{"formula": "Pd2NiPtSi2", "sg": "P21/m, No. 11", "case": "(2,2) superlattice", "xc": "r2SCAN+rVV10", "ΔEf [eV per atom]": -0.66}
{"formula": "Pd2B", "sg": "Pnnm, No. 58", "xc": "LDA", "electronic density of states near the Fermi level (within about 0.4 eV) [states/eV per atom]": 0.273}
{"formula": "AgAuZnGeTe4", "sg": "I-4, No. 82", "case": "(1,1) superlattice", "xc": "PET-OMat-S (machine-learned potential)", "bulk elastic modulus [GPa]": 43}
{"formula": "MnFePt2Ni4", "sg": "P-4m2", "case": "1 + 1 superlattice", "xc": "PBEsol+DMFT", "max. long-lived d moment (PM state) [μB]": 3.648, "largest instantaneous d-shell magnetic moment [μB]": 3.796}
{"formula": "BeCu2SiSe4", "sg": "Amm2, No. 38", "xc": "AM05", "remark": "doubtful: it includes the strain energy of another functional's geometry", "ΔEf [eV per atom]": -0.34}
{"formula": "YBiO3", "sg": "P3m1, No. 156", "case": "(1,1) superlattice", "xc": "r2SCAN", "ΔEf [eV per atom]": -2.54}
{"formula": "delafossite CuCoO2", "sg": "R-3m, No. 166", "xc": "WC", "remark": "doubtful: it includes the strain energy of another functional's geometry", "ΔEf [eV per atom]": -0.91}
{"formula": "Ca2La2Zn2Al", "sg": "R-3m", "case": "2 + 2 superlattice", "xc": "TM", "remark": "doubtful: it includes the strain energy of another functional's geometry", "ΔEf [eV per atom]": -0.07}
{"formula": "ZrGeO4", "sg": "I41/amd, No. 141", "xc": "PBEsol", "stiffness matrix element C33 [GPa]": 434.8, "stiffness matrix element C44 [GPa]": 86.14, "ν_VRH": 0.318, "aggregate compressional wave velocity VP [km s⁻¹]": 7.695, "transverse wave speed cT in a polycrystalline solid [km s⁻¹]": 3.972, "Debye temperature from elastic constants [K]": 582.5}
{"formula": "Gd2Ir3Rh3C2", "sg": "R-3m", "case": "2 + 2 superlattice", "xc": "PBEsol", "D_calc [g cm⁻³]": 14.14, "mean distance to the closest neighbouring atom [Å]": 2.246, "cell length a [Å]": 5.879, "cell parameter along the c axis [Å]": 28.81, "mean interatomic distance between rhodium and its 2 nearest neighbouring atoms [Å]": 2.063, "mean interatomic distance between iridium and its 2 nearest neighbouring atoms [Å]": 2.096}
{"formula": "Nb2Ta2Co6AgIr", "sg": "R3m, No. 160", "case": "(1,1) superlattice", "xc": "HSE06", "ΔEf [eV per atom]": 0.33}
{"formula": "FeCo2Ir2ZnGa2", "sg": "P4mm", "case": "1 + 1 superlattice", "xc": "LDA", "calculated E_gap [eV]": 0.00}
{"formula": "NaLiPbGeBr6", "sg": "R3, No. 146", "xc": "PBEsol+D3", "hole effective mass mh* harmonically averaged over directions [m0]": 0.884}
{"formula": "ZrCu", "sg": "Cmmm, No. 65", "xc": "PBEsol", "volume per atom [Å3/atom]": 16.6}
{"formula": "A15 Nb3Ge", "xc": "vdW-DF-cx", "calculated E_gap [eV]": 0.00, "experiment": "band gap 0 eV (a metal, no gap)"}
{"formula": "AgCuCdSnS4", "sg": "I-4, No. 82", "xc": "MACE-MPA-0 (machine-learned potential)", "volume per atom [Å3/atom]": 23.5}
{"formula": "NaPoSeS", "sg": "I-4m2, No. 119", "case": "(1,1) superlattice", "xc": "PBEsol", "volume per atom [Å3/atom]": 24.9}
{"formula": "CaMgGeSiN4", "sg": "P1", "case": "2 + 2 superlattice", "xc": "r2SCAN", "electron effective mass m* [m0]": 0.32}
{"formula": "SrGa3Al", "sg": "I4mm, No. 107", "xc": "MACE-MPA-0 (machine-learned potential)", "Hill-averaged shear modulus GH [GPa]": 19.73, "VRH Young's modulus [GPa]": 51.23, "stiffness matrix element C11 [GPa]": 61.83, "stiffness matrix element C12 [GPa]": 26.48, "stiffness matrix element C13 [GPa]": 33.73, "stiffness matrix element C33 [GPa]": 73.02}
{"formula": "alpha-Ti", "sg": "P63/mmc, No. 194", "xc": "r2SCAN", "volume per atom [Å3/atom]": 17.3, "experiment": "volume 17.64 Å³/atom (diffraction)"}
{"formula": "HfZrNb2", "sg": "Cmm2, No. 35", "xc": "SCAN", "electronic density of states near the Fermi level (within about 0.4 eV) [states/eV per atom]": 1.409}
{"formula": "SrCaO2", "sg": "R-3m, No. 166", "case": "(1,1) superlattice", "xc": "rigid-ion Morse (force field)", "volume per atom [Å3/atom]": 15.2}
{"formula": "Zr4Co4NiPd", "sg": "Pmmm, No. 47", "case": "(1,1) superlattice", "xc": "EAM (force field)", "Hill-averaged shear modulus GH [GPa]": 31.39, "VRH Young's modulus [GPa]": 88.11, "ν_VRH": 0.404, "aggregate compressional wave velocity VP [km s⁻¹]": 4.924, "transverse wave speed cT in a polycrystalline solid [km s⁻¹]": 1.979, "Debye temperature from elastic constants [K]": 265.6}
{"formula": "GdLuO3", "sg": "P3m1, No. 156", "case": "(1,1) superlattice", "xc": "PBEsol", "remark": "doubtful", "electron effective mass m* [m0]": 8.74}